Simulation summary

formula  symmetry  method  volume [Å³ per atom]  measured
LiSc(CN2)2  P2/m  r²SCAN+D4  11.2  -
Ca2IrSiI  R3m  r²SCAN  25.8  -
BaWO4 (barium tungstate)  I4_1/amd  r²SCAN  19.3  -
Rb2Tl3InCr6O24  C2/m  r²SCAN+rVV10  16.1  -
YGa2  P6/mmm  r²SCAN+rVV10  20.6  volume 21.10 Å³/atom (diffraction)
Lu2Ni2Zn15  R-3m  r²SCAN  14.7  -
CuI5Br4  I-4  r²SCAN+rVV10  37.6  -
NiPdCu2  Fm-3m  r²SCAN  12.2  -
YBiTe  P4/nmm  GGA-PBEsol  28.8  -
Rb2TlLuF6  Fm-3m  r²SCAN  21.2  -
LiSrGaN2  P2_1/c  r²SCAN+rVV10  12.9  LiSrGaN2 (C2/m): volume 13.00 Å³/atom (diffraction)
Na2TiO3  C2/c  r²SCAN+rVV10  10.8  -
niobium trisulfide-I  -  r²SCAN+D4  19.4  -
B2O3 (boron oxide)  P3_2  r²SCAN  7.3  B2O3 (P3121): volume 9.05 Å³/atom (diffraction)
In4As2Se3  P1  r²SCAN  29.2  -
Mo5Re2Os  Pmm2  r²SCAN  15.3  -
In2AsSeI  Pmn21  r²SCAN+rVV10  32.2  -
CsAgPdCl6  F-43m  r²SCAN  27.8  -
HfBe2H  P-6m2  rev-vdW-DF2  9.8  -
Rb4ZnO3  P-1  r²SCAN+rVV10  21.8  -
K3NaSr4Bi4  P-3m1  r²SCAN  36.3  -
K2CuNbSe4  Fddd  r²SCAN+rVV10  28.4  -
Co2ZnB2  Cmmm  r²SCAN+rVV10  8.9  -
Nb3Te4  P6_3/m  r²SCAN+rVV10  26.0  volume 25.69 Å³/atom (diffraction)
A15 Zr3Pb  -  r²SCAN  22.9  -
Zn2Si2As3P  Fmm2  r²SCAN  20.7  -
Ga4Al6Sn  I4/mmm  GGA-PBE  18.5  -
CsSc(CO3)2  R-3m  r²SCAN  14.6  -
Cu2ZrCl6  Cm  r²SCAN+rVV10  22.9  -
beta-gold monoselenide  -  r²SCAN+rVV10  23.4  volume 23.02 Å³/atom (diffraction)
Ta2NbN5  C2/m  r²SCAN  12.6  -
B2 YCu  -  GGA-PBEsol  20.1  -